Hg2 Nb2 Ni1 O8 (#15) was studied in r²SCAN, where its highest spin moment of any atom equals 1.700 μB. Ir1 Ru3 (#164) (-2% (11-20) biaxial strain) was studied in SCAN, where its near-Fermi-level density of states (DOS, window half-width ≈ 0.2 eV) equals 0.732 states/eV per atom. Nb1 S8 Sn3 (#187) was studied in PBE+D3(BJ), where its volumetric mass density equals 4.641 g/cm³, its mean distance to the closest neighbouring atom equals 2.580 Å, its a-axis length equals 3.518 Å, its lattice parameter c equals 23.55 Å and its S-site bond length averaged over the 3 nearest neighbours equals 2.580 Å. Mg1 O3 Zn2 (#146) (biaxially strained by +2.4% in the (0001) plane, cell otherwise fixed) was studied in PBEsol, where its electron effective mass m* equals 0.21 m_e. Within PBEsol, orthorhombic perovskite MgGeO3 (+1% (001) biaxial strain) (remark: without LO-TO splitting) is found to have a highest-frequency Γ mode without LO–TO splitting of 728 cm⁻¹. When unstrained MgGeO3 (R-3) is measured, the highest zone-centre phonon is 719 cm⁻¹ (powder, 293 K, Raman spectroscopy). TaMoN2 (C2/m) (-1.6% uniaxial strain along [010]) was studied in PET-MAD-S 1.6 (machine-learned potential), where its mean atomic volume equals 10.3 Å^3/atom. Within rigid-ion Morse (force field), Ca1 O6 Sn2 Sr1 (#51) (Pmma ordered phase, 67% dissimilar pairs) is found to have a Γ-point frequency of the computational cell's topmost phonon branch of 852.0 cm⁻¹ and an energy difference ΔE with respect to the Imm2 ordered configuration of 2.566 meV atom⁻¹. Al1 Ga5 P6 (#156) (+0.5% axial strain in the [1-100] direction) was studied in PBEsol, where its calculated E_g (direct) equals 1.270 eV. Within LDA, K2 Nb1 O6 Ta1 (#160) (-2.25% (0001) biaxial strain) (remark: doubtful) is found to have a calculated E_g (direct) of 2.025 eV. Within Stillinger-Weber (force field), 10H-ZnS (#186) (-0.8% (0001) biaxial strain) is found to have a mean atomic volume of 19.6 Å^3/atom. As measured, unstrained ZnS (10-layer polytype, P63mc) has a volume of 19.76 Å³/atom (diffraction). C2 Nb1 Ta1 (#123) was studied in AM05, where its ΔH_f equals -0.67 eV atom⁻¹. zinc-blende ScN was studied in r2SCAN+rVV10, where its calculated E_g (direct) equals 2.785 eV. In experiments on ScN (rock-salt, Fm-3m), the smallest direct gap is 2.1 eV. Within GFN1-xTB (tight binding), As3 In4 P1 (#160) (remark: without LO-TO splitting) is found to have a highest-frequency Γ mode without LO–TO splitting of 335 cm⁻¹. B1 C2 Zr3 (#139) (at a pressure of 16 GPa) was studied in optB88-vdW, where its near-Fermi-level density of states (DOS, window half-width ≈ 0.2 eV) equals 0.269 states/eV per atom. Cu3 La1 S3 (#148) was studied in MACE-MPA-0 (machine-learned potential), where its lowest optical-branch frequency at the BZ center (negative for an imaginary mode) equals 66.67 cm⁻¹. Hg1 Mg1 Te4 Zn2 (#115) (-0.75% axial strain in the [100] direction) was studied in r²SCAN, where its harmonic mean of the directional hole effective masses equals 0.241 m_e, its strain energy per atom equals 0.289 meV atom⁻¹ and its uniaxial stress (+ tensile, − compressive) equals -0.391 GPa. CsCl-type AgGd was studied in LDA (remark: without LO-TO splitting), where its highest-frequency Γ mode without LO–TO splitting equals 113 cm⁻¹. Within PBEsol, Ge1 Ru3 (#221) is found to have a near-Fermi-level density of states (DOS, window half-width ≈ 0.2 eV) of 1.768 states/eV per atom and a Fermi-surface average of v_F of 2.506 10⁵ m/s. half-Heusler NbFeSb (shear strain of +4.5% between the [001] and [110] directions) was studied in PBEsol, where its calculated E_g (direct) equals 1.192 eV. Within HSE06@PBE, InGaN2 (P3m1) (at 6 GPa) is found to have a calculated electronic band gap of 1.35 eV. As measured, In0.5Ga0.5N (alloy, wurtzite, P63mc) has a band gap of 1.75 eV (film, 295 K, optical absorption). Within PBE, NbC (F-43m) (-0.75% uniaxial strain along [111]) is found to have an a-axis length of 4.826 Å, a volumetric mass density of 6.202 g/cm³, a mean distance to the closest neighbouring atom of 2.086 Å, a shortest C–X distance (X in the first shell) of 2.086 Å, a longest C–neighbour distance in the first coordination sphere of 2.091 Å and an average strain perpendicular to the loading direction of 0.257 %. In the lab, unstrained NbC (cubic, Fm-3m) shows a density of 7.82 g/cm³ (theoretical (fully dense)). O6 Sn2 Ti1 Zr1 (#123) was studied in SevenNet-l3i5 (machine-learned potential), where its VRH shear modulus G equals 72.44 GPa, its polycrystalline Young's modulus (Hill) equals 189.2 GPa, its C11 equals 260.3 GPa, its C12 equals 137.6 GPa, its C13 equals 95.73 GPa and its C33 equals 282.3 GPa. Co1 F6 Li1 Rh1 (#102) was studied in PBE+U, where its magnetic moment per atom equals 0.33 μ_B/atom. Within PBEsol, C1 N1 Ta2 (#156) is found to have a mean atomic volume of 13.3 Å^3/atom. Within LDA, N2 Sr2 Zn1 (#139) is found to have a mean atomic volume of 17.9 Å^3/atom. In experiments on it, the volume is 19.24 Å³/atom (diffraction). ScPS4 (I-4) was studied in TPSS, where its ΔH_f equals -0.80 eV atom⁻¹. Mg1 S1 (#186) (-1.5% axial strain in the [1-100] direction) was studied in PBE, where its average strain perpendicular to the loading direction equals 0.511 %. Fe2 Ni5 Pt1 (#47) was studied in MS2, where its calculated electronic band gap equals 0.00 eV. Within PBE, Sc2MgSnO6 (P-6m2) is found to have an electron effective mass m* of 0.55 m_e. Fe1 Li1 O4 P1 (#148) (biaxially strained by +4.5% in the (0001) plane, cell otherwise fixed) was studied in PBE (remark: not the ground state), where its magnetic moment per atom equals 0.00 μ_B/atom. Experimentally, unstrained Fe1 Li1 O4 P1 (orthorhombic olivine, Pnma) has a saturation moment per atom of 0.6286 μB (single crystal, in a saturating field, 5 K, pulsed-field magnetization). γ-GeTe was studied in optB88-vdW, where its mean atomic volume equals 29.1 Å^3/atom. In experiments on GeTe (Fm-3m), the volume is 26.81 Å³/atom (diffraction). Al2 Ga1 N4 Sc1 (#99) (-1% axial strain in the [100] direction) was studied in PBE, where its mean atomic volume equals 9.6 Å^3/atom.